## CdZnSe₂ [No. 160]
PBEsol results
remark: without LO-TO splitting
ω_max(Γ): 211 cm⁻¹

## antiferrodistortive strontium titanium trioxide, -3% biaxial strain in the (001) plane
GLLB-SC results
remark: doubtful
m_h* (harmonic average over directions): 4.458 m_e

## Hf₄TiC₂N₃ [No. 160]
PET-MAD-S 1.6 (machine-learned potential) results
frequency of the lowest Γ-point optical mode (negative values denote imaginary frequencies): 78.12 cm⁻¹

## lanthanum lutetium oxide [No. 164], at 6 GPa
r2SCAN results
theoretical min. direct gap: 3.808 eV
experiment: LaLuO3 (Pnma): optical gap = 5.6 eV (at an unstated temperature, on a single crystal)

## Ti₄MoCAs₄ [No. 156]
PBEsol results
density of electronic states g(E) within roughly 0.2 eV on either side of the Fermi level: 0.940 states/eV per atom
electron spin polarization in an energy window around E_F: -2.95 %
largest single-site spin moment (m_max): 0.330 μB

## SiSn [No. 164]
LDA results
density of electronic states g(E) within roughly 0.2 eV on either side of the Fermi level: 0.280 states/eV per atom
G_H: 21.58 GPa
Hill-averaged Young's modulus: 57.59 GPa
second-order elastic constant C11: 77.45 GPa
second-order elastic constant C12: 48.10 GPa
second-order elastic constant C13: 37.50 GPa

## HfGeSi₂O₈ [No. 3]
LAK results
remark: doubtful: it includes the strain energy of another functional's geometry
energy difference ΔE with respect to the C222 ordered configuration: -11.42 meV/atom

## cubic BaZrO3 [Pm-3m], started as Pm-3m
rigid-ion Morse (force field) results
G_H: 104.3 GPa
Hill-averaged Young's modulus: 262.3 GPa
second-order elastic constant C11: 375.9 GPa
second-order elastic constant C12: 82.81 GPa
second-order elastic constant C44: 82.80 GPa
Poisson's ratio (Voigt–Reuss–Hill average): 0.258
experiment: shear modulus = 97.2 GPa (polycrystal, 96% dense, 298 K), Young's modulus = 243 GPa, Poisson's ratio = 0.31

## GeSi₇ [No. 115]
LDA results
m_h* (harmonic average over directions): 0.197 m_e

## PdCo₃ [No. 166]
PBE results
V/N: 12.2 Å³ per atom

## Sn2BiTaO6 [Fm-3m]
LDA results
formation enthalpy: -1.77 eV per atom

## CoTe2, sheet
PBEsol results
density of electronic states g(E) within roughly 0.2 eV on either side of the Fermi level: 0.593 states/eV per atom